First-principles data

β-molybdenum digermanide [I4/mmm], -3.6% uniaxial strain parallel to [100] by DFT-r2SCAN => volume per atom 14.7 A^3/atom [measured: unstrained MoGe2 (Pnma): volume 15.65 Å³/atom (diffraction)]
orthorhombic BeCd2O3 [Imm2], -2.4% equibiaxial strain in (001), other strain components zero by MS1 => strain-induced change in total energy 12.81 meV atom⁻¹, half-trace of the in-plane stress tensor (compression negative) -6.767 GPa